How well do first-principles methods describe TlHgAsS3 (Cmce)?

### Volume
| source | value | notes |
|---|---|---|
| r2SCAN+rVV10 | 25.07 Å³/atom | calculated |
| expt. | 25.02 Å³/atom | diffraction |